With PET-OMat-S (machine-learned potential), we obtain for PtNi$_{5}$Si$_{6}$ (platinum nickel silicide) (space group Pmm2) (remark: doubtful) a formation energy of -0.45 eV/atom.

Calculations on GaInS$_{2}$Se (space group Cmc2$_{1}$) with MACE-MPA-0+D3(BJ) (machine-learned potential) (remark: without LO-TO splitting) yield a highest zone-center phonon of 360 cm-1.

With HSE06, we obtain for Ni$_{5}$Pt$_{3}$Ge$_{3}$Si$_{5}$ (space group Cm) a volume of 13.5 Å³/atom.

With LDA+SOC, we obtain for ordered Cs$_{0.5}$K$_{0.5}$CaAs (space group P4mm) a bulk modulus of 26 GPa.

With HSE06, we obtain for the La-Ag-Li-Zn compound La$_{10}$Ag$_{8}$LiZn (space group I4/mmm) (remark: doubtful: it includes the strain energy of another functional's geometry) a formation energy of -0.25 eV/atom.

Calculations on Sc2CI2 (space group P-3m1) (-1% biaxial strain in the (0001) plane) with HSE06+D3 yield a calculated smallest direct gap of 1.915 eV, an energy relative to the unstrained cell of 2.843 meV/atom and a mean in-plane stress, positive in tension of -1.939 GPa.

Calculations on VMn$_{3}$Se$_{6}$ (vanadium manganese selenide) (space group R$\bar{3}$) with SevenNet-0 (machine-learned potential) yield a lowest optical phonon at the zone centre (negative if imaginary) of 30.68 cm⁻¹.

Calculations on CrNbF6 (space group P4/mmm) (spins ferromagnetic) with PBEsol yield a volume of 15.7 Å³/atom. In the lab, CrNbF6 (I4/mmm) shows a volume of 16.22 Å³/atom (293 K, diffraction).

With PBEsol, we obtain for La$_{5}$P$_{4}$S (space group Immm) a calculated band gap of 0.00 eV.

With r2SCAN, we obtain for NaAg2AlBr6 (space group Fm-3m) an electron effective mass of 0.33 m_e.

With PET-OMAD-S (machine-learned potential), we obtain for Al$_{6}$N$_{5}$P (space group R3) (remark: without LO-TO splitting) a highest zone-center phonon of 700 cm-1.

With r²SCAN+D3(BJ), we obtain for C$_{8}$H$_{18}$N$_{2}$S$_{4}$ (space group C2/m) a density of 1.310 g/cm³, a mean distance to the nearest neighbour of 1.185 Å, a lattice constant a of 14.46 Å, a lattice constant b of 7.146 Å, a lattice constant c of 6.660 Å and a β of the conventional cell of 94.78 °.

Calculations on ordered In$_{0.5}$Al$_{0.5}$Te (space group R$\bar{3}$m) with RPA@r²SCAN yield a formation energy of -0.41 eV/atom.

With r2SCAN, we obtain for the Co-Ag-Al compound Co$_{5}$AgAl$_{6}$ (space group Cmmm) a formation energy of -0.43 eV/atom.

With HSE06+D3, we obtain for ordered In$_{0.25}$Ga$_{0.75}$Te$_{0.5}$Se$_{0.5}$ (space group Cm) (uniaxial ε_[010] = -3%, ε$_{⊥}$ = 0) a calculated band gap of 1.14 eV.

Calculations on W$_{3}$NbS$_{3}$Se$_{5}$ (space group P3m1) with HSE06+D3(BJ) yield a density of states within about 0.4 eV of the Fermi level of 0.165 states/eV per atom.

With r2SCAN, we obtain for Zr4Ga3Al (space group Pmm2) a bulk modulus of 119 GPa.

With SCAN, we obtain for the Ti-Ag compound TiAg (space group Fd$\bar{3}$m) (remark: doubtful: it includes the strain energy of another functional's geometry) an energy relative to the R-3m order of 38.84 meV/atom.

Calculations on a freestanding sheet of BiSbTe$_{3}$ (uniaxially strained by +1% along a shortest lattice vector) with PBEsol+D3(BJ) yield a calculated band gap of 0.71 eV.

With PBEsol, we obtain for NaAc2OsSe6 (space group Fm-3m) a density of states within about 0.2 eV of the Fermi level of 0.952 states/eV per atom.

With PBEsol, we obtain for NaTaF$_{3}$ (sodium tantalum fluoride) (space group Imma) (remark: doubtful: a missing or small moment may come from starting with too little spin, or none) a density of states within about 0.2 eV of the Fermi level of 0.360 states/eV per atom.

Calculations on Li5RuO4 (space group C2/m) with r2SCAN yield a magnetic moment of 0.30 μB/atom.

With PET-OMat-S (machine-learned potential), we obtain for the Ta-Rh compound TaRh (space group P4/mmm) a volume of 15.9 Å³/atom.

Calculations on Ti$_{3}$Te$_{2}$Se (space group C2/m) with rev-vdW-DF2 yield a density of states within about 0.4 eV of the Fermi level of 0.781 states/eV per atom.

With rev-vdW-DF2, we obtain for In$_{3}$B$_{5}$N$_{6}$As$_{2}$ (space group Pmm2) a density of 4.013 g/cm³, a mean distance to the nearest neighbour of 1.699 Å, a lattice constant a of 2.809 Å, a lattice constant b of 6.293 Å, a lattice constant c of 14.81 Å and a mean distance from the In site to its first shell of neighbours of 2.057 Å.

With r2SCAN, we obtain for GaVSe$_{4}$ (gallium vanadium selenide) (space group Pnc2) (remark: without LO-TO splitting) a highest zone-center phonon of 266 cm-1.

Calculations on VMoPt14 (space group Imm2) with HSE06 (remark: doubtful: it includes the strain energy of another functional's geometry) yield a formation energy of -0.15 eV/atom.

Calculations on In$_{2}$Ge$_{2}$S$_{7}$ (space group Fd$\bar{3}$m) with PBEsol yield a formation energy of -0.18 eV/atom.

With r2SCAN, we obtain for Ta8Ni (space group I4/mmm) a volume of 17.2 Å³/atom.

With r2SCAN, we obtain for SnGe2S4Te2 (space group Cm) a density of states within about 0.2 eV of the Fermi level of 0.180 states/eV per atom.

With PET-MAD-S 1.6 (machine-learned potential), we obtain for LiTaTe$_{2}$ (lithium tantalum telluride) (space group P6$_{3}$/mmc) a shear modulus (Hill average) of 35.18 GPa, a Young's modulus (Hill average) of 86.35 GPa, an elastic constant C11 of 116.9 GPa, an elastic constant C12 of 34.36 GPa, an elastic constant C13 of 28.59 GPa and an elastic constant C33 of 72.11 GPa.

With OFR2, we obtain for the Co-Ga compound Co$_{3}$Ga (space group Fm$\bar{3}$m) a volume of 11.0 Å³/atom.